Simulation summary

NaSbS2 (Cc) by HSE06 -> calculated band-gap energy 1.66 eV [measured: NaSbS2 (monoclinic, C2/c): band gap 1.73 eV (powder, 300 K, UV-Vis diffuse reflectance)]
Tl2HfBr6 (P4/mnc) by HSE06 -> calculated band-gap energy 4.01 eV
brownmillerite-type Sr2Fe2O5 (Ima2, orthorhombic) by PBE -> calculated band-gap energy 0.40 eV [measured: Sr2Fe2O5 (Ima2): band gap 2.0 eV (film, optical transmission edge)]
NaNdSe2 (R-3m) by HSE06 (remark: 4f levels left out) -> calculated band-gap energy 2.50 eV
monoclinic Hg3 S1 Se3 Tl2 (Cc, monoclinic) by HSE06 -> calculated band-gap energy 1.87 eV
tetragonal I1 S1 Sb1 (I-4, tetragonal) by HSE06 -> calculated band-gap energy 1.94 eV [measured: I1 S1 Sb1 (phase not stated): optical gap 2.0 eV (approximate, intrinsic absorption edge)]
tetragonal Ca3Mn2Ge3O12 garnet by r²SCAN+U -> calculated band-gap energy 1.36 eV
rhombohedral Al3 N5 Zn1 Zr1 (R3m, rhombohedral) by HSE06 -> calculated band-gap energy 3.12 eV
LaOI (P4/nmm) by HSE06+D3 -> calculated band-gap energy 4.41 eV [measured: optical gap 4.82 eV (powder, diffuse reflectance edge)]
brannerite-type MgV2O6 (C2/m) by r²SCAN -> calculated band-gap energy 3.00 eV
monoclinic Cl1 H1 N1 (P2, monoclinic) by r²SCAN+rVV10 -> calculated band-gap energy 1.78 eV
tetragonal Cs1 F5 Hf1 (P4/mmm, tetragonal) by PBE0 -> calculated band-gap energy 9.46 eV
AgP4I (P-1) by HSE06 -> calculated band-gap energy 1.05 eV
orthorhombic B1 Cr1 V1 (Cmcm, orthorhombic) by r²SCAN -> calculated band-gap energy 0.00 eV
tetragonal B4 Ba1 Pt4 (I4/m, tetragonal) by PBE -> calculated band-gap energy 0.00 eV
monoclinic Be1 Gd2 O4 (P21/c, monoclinic) by r²SCAN -> calculated band-gap energy 4.34 eV
monoclinic La1 Na1 O6 W1 Zn1 (C2/m, monoclinic) by HSE06 -> calculated band-gap energy 4.66 eV
cubic CsFeO2 by PBE -> calculated band-gap energy 1.94 eV
tetragonal Mg1 P2 Zn2 (P42/nmc, tetragonal) by HSEsol -> calculated band-gap energy 1.81 eV
orthorhombic Ba1 Hf1 Se3 (Pnma, orthorhombic) by r²SCAN+D3 -> calculated band-gap energy 1.24 eV
LaScOSe2 (P21/m) by DD-r²SCANH with spin-orbit coupling -> calculated band-gap energy 2.56 eV
perovskite KMgH3 by DD-r²SCANH -> calculated band-gap energy 5.07 eV
monoclinic Ag1 Au1 S1 (C2/m, monoclinic) by HSE06 -> calculated band-gap energy 1.40 eV
cubic Ca3 In4 Pt4 (I-43m, cubic) by r²SCAN -> calculated band-gap energy 0.00 eV
orthorhombic Li2 S3 Si1 (Cmc21, orthorhombic) by r²SCAN+rVV10 -> calculated band-gap energy 3.43 eV
NaAlTiO4 (P-6) by HSE06 -> calculated band-gap energy 3.90 eV
YNi2In (Fm-3m) by r²SCAN -> calculated band-gap energy 0.00 eV
monoclinic As1 Cd3 I3 (Cm, monoclinic) by HSE06 -> calculated band-gap energy 1.69 eV
hexagonal Li2 Se1 (P63/mmc, hexagonal) by HSE06 -> calculated band-gap energy 3.57 eV
ZnTi(BO3)2 (R-3) by HSE06 -> calculated band-gap energy 4.52 eV
tetragonal Gd2 O2 Se1 (I4/mmm, tetragonal) by r²SCAN -> calculated band-gap energy 2.57 eV [measured: Gd2 O2 Se1 (P-3m1): band gap 3.6 eV (powder)]
CuTaO3 (R-3c) by r²SCAN -> calculated band-gap energy 0.90 eV [measured: band gap 2.23 eV (powder, diffuse reflectance)]